Computed values

In experiments on unstrained TiO2 (Pbca), the volume is 10.72 Å³/atom (diffraction). We ran GFN1-xTB (tight binding) on brookite (titanium(IV) oxide) (-1.5% biaxial strain in the (001) plane) and found that its volume is 9.4 Å³ per atom.